We ran PET-MAD-S 1.6 (machine-learned potential) on SbGa3Se4S2 [Cm] and found that its E_f is -0.56 eV/atom.
When orthorhombic Mg2O5W [Cmcm] is calculated with GGA-PBEsol, the electron effective mass is 1.29 m₀.
We ran DD-RSH-CAM on monoclinic SrO2 (strontium peroxide) [C2/c] (pressure: 2.5 GPa) and found that its calculated lowest direct bandgap is 7.924 eV.
When Ba4ZnCuO6 [C2/m] is calculated with r²SCAN (remark: doubtful: two programs disagree under PBEsol), the electron effective mass is 0.64 m₀.
We ran GGA-PBEsol on tetragonal RhRuTa2 [P4/mmm] (lattice fixed to that of Ta2RhCo) and found that its mean distance to the closest neighbouring atom is 2.696 Å and its average of the 12 shortest interatomic distances from the Ru site is 2.725 Å.
When monoclinic La2MgO6Ti [C2/m] is calculated with r2SCAN+D3(BJ), the volume per atom is 12.0 Å3/atom. When La2MgO6Ti (P21/c) is measured, the volume is 12.10 Å³/atom (diffraction).
We ran GGA-PBEsol on tetragonal AsBiTl2 [I-42d] and found that its volume per atom is 34.9 Å3/atom.
We ran LDA on rhombohedral Al3RhS6 [R-3] (remark: doubtful: it includes the strain energy of another functional's geometry) and found that its E_f is -1.03 eV/atom.
We ran GGA-PBEsol on Ga4As3P [Cm] and found that its G_Hill is 44.63 GPa, its Hill-averaged Young's modulus is 111.1 GPa, its maximum phonon frequency at Γ (simulation cell) is 341.8 cm⁻¹, its enthalpy of mixing ΔH_mix from the P63mc end members GaAs and GaP is 6.605 meV/atom, its Poisson's ratio from the Hill-averaged bulk and shear moduli is 0.245 and its empirical Vickers hardness estimate is 6.739 GPa.
When tetragonal CsH2I4K [I422] (lattice fixed to that of CsRbH2I4) is calculated with M11-L, the calculated energy band gap is 3.90 eV.
When Pt2Co4AlGa5 [I4/mmm] is calculated with r2SCAN+rVV10, the density of electronic states g(E) within roughly 0.4 eV on either side of the Fermi level is 0.343 states/eV per atom.
When alpha-NaFeO2-type HfN2Sr ((0001)-plane biaxial strain: +2%, cell clamped out of plane) is calculated with r²SCAN, the mean distance to the closest neighbouring atom is 2.375 Å, the distance from strontium to the closest atom in its first coordination shell is 2.662 Å and the first-shell Sr bond distance (max.) is 2.662 Å.
We ran HSE06+D3(BJ) on trigonal HfSe6Te2Zr3 [P3m1] and found that its density of electronic states g(E) within roughly 0.4 eV on either side of the Fermi level is 0.143 states/eV per atom.
We ran LDA on orthorhombic Al3Pt [Pmmn] and found that its density of electronic states g(E) within roughly 0.2 eV on either side of the Fermi level is 0.410 states/eV per atom.
When rhombohedral Ba2FN [R-3m] (pressure: 8 GPa) is calculated with r²SCAN, the minimum optical phonon frequency ω_min at the Γ point (imaginary modes negative) is 76.36 cm⁻¹.
We ran vdW-DF3-opt2 on tetragonal Ni3Sb [I4/mmm] and found that its volume per atom is 12.7 Å3/atom. In the lab, Ni3Sb (Pmmn) shows a volume of 13.02 Å³/atom (diffraction).